Calculated properties

[r2SCAN] Rb2CdF2Cl2 [I4/mmm, tetragonal], 3 GPa: atomic volume = 21.9 Å³ per atom
[PBEsol] Li4SrP2 [R-3m, rhombohedral]: atomic volume = 17.3 Å³ per atom
[LDA] Al3BP4 [Pmm2, orthorhombic]: atomic volume = 17.6 Å³ per atom
[r2SCAN] Au3Ag [Fmmm, orthorhombic]: atomic volume = 17.4 Å³ per atom
[r2SCAN] YCu4Zn2 [I4/mmm, tetragonal], +2.25% equibiaxial strain in (001): atomic volume = 14.9 Å³ per atom
[r2SCAN] Au2Si [Fm-3m, cubic]: atomic volume = 17.9 Å³ per atom
[r2SCAN+rVV10] Cs2KZrOF5 [I4mm]: atomic volume = 19.6 Å³ per atom
[r2SCAN+SOC] Al2Sc2Zr [I4/mmm, tetragonal]: atomic volume = 20.5 Å³ per atom
[PET-OMat-S (machine-learned potential)] SrPdMnGe2 [F222, orthorhombic]: atomic volume = 19.1 Å³ per atom
[LDA] Cu2HgSnS2Se2 [C2]: atomic volume = 21.9 Å³ per atom
[LDA] AlCl3 [R-3]: atomic volume = 20.8 Å³ per atom; vs experiment: AlCl3 (C2/m): volume 22.09 Å³/atom (diffraction)
[LDA] YAl3N4 [I-42m, tetragonal]: atomic volume = 11.8 Å³ per atom
[MS-B86bl] MgMo2Au3 [P4/mmm]: atomic volume = 16.2 Å³ per atom
[PBEsol+U+D3(BJ)-ATM] Mg6ZrO8 [Fm-3m, cubic]: atomic volume = 10.3 Å³ per atom
[r2SCAN+D3(BJ)] Bi3AlSe6 [R3m, rhombohedral]: atomic volume = 27.0 Å³ per atom
[optPBE-vdW] WMoS3Te [P3m1, trigonal]: atomic volume = 20.6 Å³ per atom